Calculated properties

CdGeP2 chalcopyrite, biaxially strained by +0.5% in the (001) plane
functional: PBEsol
volume: 22.2 Å³/atom
experimental value: unstrained CdGeP2 (I-42d): volume 22.15 Å³/atom (diffraction)

body-centered cubic Mo
functional: HSE06
volume: 15.4 Å³/atom
experimental value: volume 15.59 Å³/atom (diffraction)

Ga (No. 63), at a pressure of 6 GPa
functional: PET-OMat-S (machine-learned potential)
remark: doubtful: it relaxed to a cell whose proportions differ from the given one's by over 8%
volume: 17.2 Å³/atom
experimental value: Ga (Cmcm) at ambient pressure: volume 18.68 Å³/atom (257 K, diffraction)

InGaAl3As5 (No. 160)
functional: GFN1-xTB (tight binding)
volume: 23.0 Å³/atom

TiPdNiSn (No. 216)
functional: r²SCAN
volume: 15.3 Å³/atom

BaSiSe3 (No. 12)
functional: r²SCAN
volume: 29.2 Å³/atom

CdSnN2 (No. 122)
functional: optB88-vdW
volume: 16.4 Å³/atom

Re2NiSn3 (Cmmm)
functional: r²SCAN
volume: 19.3 Å³/atom

BeZnCd2S2Se2 (Pm)
functional: PBEsol
volume: 21.8 Å³/atom

Pt3Cu (No. 123)
functional: HSE06
volume: 14.4 Å³/atom

GaAl3N3P (No. 38), at a pressure of 5 GPa
functional: ωB97X
volume: 12.4 Å³/atom

V4InAlC2 (P-6m2)
functional: r²SCAN
volume: 12.5 Å³/atom